DFT results

We ran rev-vdW-DF2 on Sn$_{2}$Ge$_{2}$Se$_{3}$Te (#6) and found that its calculated bandgap energy is 0.4 eV.
When CdZnS2 (Ima2) (-3% biaxial strain in the (100) plane) is calculated with DFT-r2SCAN, the distance from sulfur to the furthest atom in its first coordination sphere is 2.513 Å and the perpendicular strain ε$_{⊥}$ along the (100) normal is 3.020 %.
When RuCo$_{2}$PtAl$_{4}$ (#65) is calculated with DFT-PBEsol, the V/N is 12 Å3/atom.
When wurtzite InN (P63mc) (at 3 GPa) is calculated with HSE06+SOC, the calculated bandgap energy is 0.6 eV. Experiment gives InN (wurtzite, P63mc) at ambient pressure a band gap of 0.7 eV (298 K, approximate).
When Mn2CoSb2O8 (P21/c) is calculated with DFT-r2SCAN, the magnetic moment is 0.0 μB per atom.
We ran DFT (LDA) on La$_{3}$Pt$_{2}$ (#148) and found that its average DOS within approximately ±0.4 eV of the Fermi level is 0.994 states/eV per atom.
We ran PET-OMat-S (machine-learned potential) on MnFePtNi$_{5}$ (#25) and found that its bulk modulus K is 171 GPa.
We ran DFT-PBE on beta-trisilicon tetranitride (+2% (0001) biaxial strain) and found that its V/N is 11 Å3/atom. When unstrained Si3N4 (P63/m) is measured, the volume is 10.39 Å³/atom (200 K, diffraction).